Q: What does PBE give for AlAs (aluminum arsenide) (using the AlP cell parameters) (remark: without LO-TO splitting)?
A: The top zone-centre optical mode is 395 cm⁻¹.
Experimentally, unstrained AlAs (zinc blende, F-43m) has a highest zone-centre phonon of 363 cm⁻¹ (Raman).

Q: What does PBEsol give for KNbO3 (Amm2)?
A: The maximum distance from Nb to its first-shell neighbors is 2.143 Å.

Task: estimate the LDA result for CdSnO2 (P4mm, No. 99).
Answer: computed minimum vertical band gap 0.921 eV

Task: estimate the HSE06@PBE result for Cd3SeTe2 (P3m1, No. 156) (uniaxial ε_[0001] = -3.6%, ε⊥ = 0).
Answer: computed band gap 1.2 eV

Task: estimate the PBE result for InGa2P3 (Cm) (+0.75% uniaxial strain along [100]).
Answer: hole effective mass (harmonic mean over directions) 0.247 m0

Task: estimate the PBE+D3(BJ) result for ordered Sn0.75Ge0.25O2 (Pmm2, No. 25) (remark: doubtful: it includes the strain energy of another functional's geometry).
Answer: E_f -1.5 eV atom⁻¹

Task: estimate the PBE result for Zn2HfSiO6 (R3, No. 146).
Answer: computed minimum vertical band gap 3.696 eV

Q: What does PBEsol give for cubic perovskite lead metastannate (at 5 GPa)?
A: The lattice parameter a is 4.034 Å, the calculated density is 9.460 g/cc, the average distance from each atom to its closest neighbor is 2.184 Å and the mean Sn-site bond distance (CN = 6) is 2.017 Å.
In experiments on PbSnO3 (phase not stated) at ambient pressure, the density is 8.1 g/cm³.